| crystal | space group | method | result | expt. |
|---|---|---|---|---|
| Li2Fr2SiO4 | P-1, triclinic | DFT (r2SCAN) | mean electron mass 0.40 m_e | - |
| RuMnTaTi | P4mm, tetragonal | DFT (r2SCAN) | interband ε2 (0.5 eV) 44; interband ε2 (0.75 eV) 13; interband ε2 (1 eV) 13; interband ε2 (1.25 eV) 19; interband ε2 (1.5 eV) 25; interband ε2 (2 eV) 33 | - |
| Sm2NdK3O6 | C2/m, monoclinic | DFT (r2SCAN) | electron mass (at 12° from [101]) 0.69 m_e; electron mass (across that direction) 0.70 m_e | - |
| CrCmS3 | Pnma, orthorhombic | DFT (r2SCAN) | energy above hull 0.0 meV/atom; cohesive energy 4.89 eV/atom; density 7.01 g/cm³; net moment 0.00 μB per formula unit; formation energy with spin-orbit coupling -1.645 eV/atom | - |
| Ba2AcSbO6 | C2/m | DFT (r2SCAN) | electron density of states mass 0.42 m_e; effective density of conduction states at 300 K 6.7e+18 per cm³; distance to the next conduction band 0.59 eV; hole mass 4.4 m_e; hole density of states mass 7.2 m_e; effective density of valence states at 300 K 4.8e+20 per cm³ | - |
| ZrCu2TeS2 | C2/m, monoclinic | DFT (r2SCAN) | mean Bader basin volume (Cu) 13.9 Å³; mean Bader basin volume (Zr) 13.7 Å³; mean Bader basin volume (Te) 33.8 Å³; mean Bader basin volume (S) 29.2 Å³ | - |
| C11H14N2O5 | P-1, triclinic | r2SCAN+rVV10 | electrons per atom (filled shells, C 2p) 2.7; band centre from the valence band top (filled shells, C 2p) -4.85 eV; electrons per atom (filled shells, H 1s) 0.7; band centre from the valence band top (filled shells, H 1s) -4.99 eV; electrons per atom (filled shells, O 2p) 4.4; band centre from the valence band top (filled shells, O 2p) -3.75 eV | - |
| AuLiF5 | P-1, triclinic | hybrid DFT (HSE06) | calculated band gap 3.10 eV | - |
| In2ZnMg2 | Amm2, orthorhombic | DFT (r2SCAN) | interband ε2 (0.5 eV) 92; interband ε2 (0.75 eV) 40; interband ε2 (1 eV) 40; interband ε2 (1.25 eV) 31; interband ε2 (1.5 eV) 24; interband ε2 (2 eV) 23 | - |
| SnAu8 | Immm, orthorhombic | DFT (r2SCAN) | energy of formation 0.01 eV/atom | - |
| TiCo2Zn | P4/mmm | DFT (r2SCAN) | field gradient Vzz (Ti) 2.08 ×10²¹ V/m²; field gradient's asymmetry (Ti) 0.00; quadrupole coupling size (Ti) 12.4 MHz; highest NQR line (Ti) 2.66 MHz; field gradient Vzz (Co) -2.01 ×10²¹ V/m²; field gradient's asymmetry (Co) 0.00 | - |
| Pt3Ti2Mg | Cmmm, orthorhombic | DFT (r2SCAN) | electrons per atom (filled shells, Ti 3d) 2.9; band centre from the Fermi level (filled shells, Ti 3d) -2.43 eV; electrons per atom (filled shells, Pt 5d) 9.0; band centre from the Fermi level (filled shells, Pt 5d) -4.18 eV | - |
| PaCeSr2O6 | P2_1/c, monoclinic | DFT (r2SCAN) | magnetisation 0.071 T | - |
| Ir2NiCo2 | P-1, triclinic | DFT (r2SCAN) | magnetisation 1.03 T; spin polarisation at Fermi level -21 % | - |
| Pd2USi2 | I4/mmm, tetragonal | DFT (r2SCAN) | volume 17.2 Å³/atom | volume = 17.67 Å³/atom (diffraction) |
| Na2UO9P2 | Pna2_1, orthorhombic | DFT (r2SCAN) | calculated least direct gap 2.62 eV; calculated band gap with spin-orbit coupling 2.36 eV | - |
| Ag4SrP2 | R-3m, rhombohedral | DFT (r2SCAN) | colour CIELAB (L*) 74; colour CIELAB (a*) 0.00; colour CIELAB (b*) 4; colour CIELAB (C*) 4 | - |
| BeGeAsP | I2_12_12_1, orthorhombic | DFT (r2SCAN) | electron density of states mass 0.59 m_e; effective density of conduction states at 300 K 1.1e+19 per cm³; distance to the next conduction band 0.01 eV; hole mass 0.34 m_e; hole density of states mass 0.57 m_e; effective density of valence states at 300 K 1.1e+19 per cm³ | - |
| AlRhBa | Pnma, orthorhombic | DFT (r2SCAN) | nearest neighbours (Rh–Al) 2.45 Å; nearest neighbours (Ba–Rh) 3.30 Å | - |
| ReTl2I4Cl2 | C2/m, monoclinic | r2SCAN+rVV10 shifted to the HSE06 gap | refractive index at 589 nm (at 34° from c) 2.58; refractive index at 589 nm (at 45° from a) 2.77; refractive index at 589 nm (along b) 2.90 | - |
| Au7Pd2Mg2 | Immm, orthorhombic | DFT (r2SCAN) | mean Bader charge (Mg) 1.65 e; mean Bader charge (Pd) -0.19 e; mean Bader charge (Au) -0.42 e | - |
| Sn4Rh4La3 | I-43m, cubic | DFT (r2SCAN) | calculated band gap with spin-orbit coupling 0.00 eV | - |
| TiCr3Ag3S8 | Cm, monoclinic | DFT (r2SCAN) | distance to the next valence band of its spin 0.24 eV | - |
| Cr2TeSe2 | Immm | DFT (r2SCAN) | states at the Fermi level 0.30 per eV per atom | - |